DFT results

r2SCAN+rVV10 predicts that MoO3 [P4/nmm] has a volume of 14.0 Å³ per atom. Experiment gives MoO3 (Pnma) a volume of 12.68 Å³/atom (293 K, diffraction).

DFT-PBE predicts that LaRuGe [P4/nmm] has a volume of 22.4 Å³ per atom.